Computed values

With r²SCAN, we obtain for NbV2C2 (R-3m) a cell volume per atom of 11.1 Å³ per atom.
Calculations on ZrNbN2 (P-6) with GGA-PBEsol yield a cell volume per atom of 12.0 Å³ per atom.
With MACE-MPA-0 (machine-learned potential), we obtain for tetragonal FeCoNi₂ (P4/mmm) (under biaxial strain of -1% in the (001) plane) a cell volume per atom of 11.1 Å³ per atom.
With r²SCAN, we obtain for monoclinic NiPtPd₈Bi₂ (C2/m) (at a pressure of 4.5 GPa) a cell volume per atom of 15.7 Å³ per atom.
Calculations on tetragonal WPtAl (P4/nmm) with PET-OMat-S (machine-learned potential) yield a cell volume per atom of 15.5 Å³ per atom.
With N12, we obtain for orthorhombic Hf₂O (Pnnm) a cell volume per atom of 14.8 Å³ per atom.
With MACE-MPA-0 (machine-learned potential), we obtain for orthorhombic CdPtSn₂O₆ (Cmmm) (uniaxial strain ε = +0.75% along [001]) a cell volume per atom of 13.1 Å³ per atom.
Calculations on monoclinic Cd₂HfO₄ (C2/m) with GGA-PBEsol yield a cell volume per atom of 13.4 Å³ per atom.
Calculations on rhombohedral RbGaC₂O₆ (R3̄) with r²SCAN yield a cell volume per atom of 12.7 Å³ per atom.
Calculations on trigonal Co₂Ge₂Si (P3̄m1) with r²SCAN yield a cell volume per atom of 12.8 Å³ per atom.
Calculations on RuPt (P-3m1) with PET-OMat-S (machine-learned potential) yield a cell volume per atom of 14.7 Å³ per atom.
Calculations on monoclinic CaPt₃ZnAl (P2/m) with r²SCAN yield a cell volume per atom of 17.6 Å³ per atom.
With HSE06, we obtain for MgBeGe2As4 (I-4) a cell volume per atom of 22.2 Å³ per atom.
Calculations on tetragonal SrZnGaGe₂ (I4̄m2) with optB86b-vdW yield a cell volume per atom of 21.6 Å³ per atom.
Calculations on orthorhombic CaB₂S₄ (Cccm) with N12 yield a cell volume per atom of 17.4 Å³ per atom.
Calculations on orthorhombic La₂AgPt₅Al₄ (Cmmm) with PET-OMat-S (machine-learned potential) yield a cell volume per atom of 18.8 Å³ per atom.
With MACE-MPA-0+D3(BJ) (machine-learned potential), we obtain for monoclinic MgSiPAs (Cc) a cell volume per atom of 21.7 Å³ per atom.
Calculations on rhombohedral BaNiF₆ (R3̄m) with SevenNet-0+D3(BJ) (machine-learned potential) yield a cell volume per atom of 13.8 Å³ per atom.
Calculations on orthorhombic Sr₄Au₄As₃P (Imm2) with MACE-MPA-0 (machine-learned potential) yield a cell volume per atom of 26.5 Å³ per atom.
With PET-OMat-S (machine-learned potential), we obtain for Al3P2Sb (Imm2) a cell volume per atom of 23.6 Å³ per atom.
Calculations on tetragonal Hf₂ZrGeO₈ (I4̄) with MACE-MPA-0 (machine-learned potential) yield a cell volume per atom of 11.1 Å³ per atom.
Calculations on ZrCuZn2 (F-43m) with LDA yield a cell volume per atom of 14.4 Å³ per atom.
Calculations on monoclinic Pd₅Ge (C2/m) with BEEF-vdW yield a cell volume per atom of 15.7 Å³ per atom.
With r²SCAN, we obtain for marcasite-type FeSe₂ (Pnnm) (at a pressure of 8 GPa) a cell volume per atom of 15.6 Å³ per atom. When FeSe2 (Pnnm) at ambient pressure is measured, the volume is 16.58 Å³/atom (diffraction).
With r²SCAN, we obtain for tetragonal PbSiGe₆ (I4̄) a cell volume per atom of 24.3 Å³ per atom.
With mBEEF, we obtain for hexagonal Os₂B₃ (P6₃/mmc) a cell volume per atom of 9.4 Å³ per atom.
With PBEsol+D3, we obtain for rhombohedral ordered In₀.₂Al₀.₈P (R3m) (at a pressure of 1.5 GPa) a cell volume per atom of 21.0 Å³ per atom.
With rVV10, we obtain for BiSbTe2Br2 (Pm) a cell volume per atom of 35.7 Å³ per atom.
With optB88-vdW, we obtain for B2 VRu (Pm3̄m) (uniaxial strain ε = +4.5% along [111]) a cell volume per atom of 13.9 Å³ per atom. As measured, unstrained VRu (Pm-3m) has a volume of 13.37 Å³/atom (diffraction).
Calculations on NaRhF6 (R-3) (-2.4% biaxial strain in the (0001) plane) with AM05 yield a cell volume per atom of 14.4 Å³ per atom.
With HISS+SOC, we obtain for tetragonal ScTi₂InC (P4/mmm) a cell volume per atom of 15.9 Å³ per atom.
Calculations on tetragonal SrAu₂Si₂ (I4/mmm) with r²SCAN yield a cell volume per atom of 19.8 Å³ per atom. In the lab, it shows a volume of 19.36 Å³/atom (diffraction).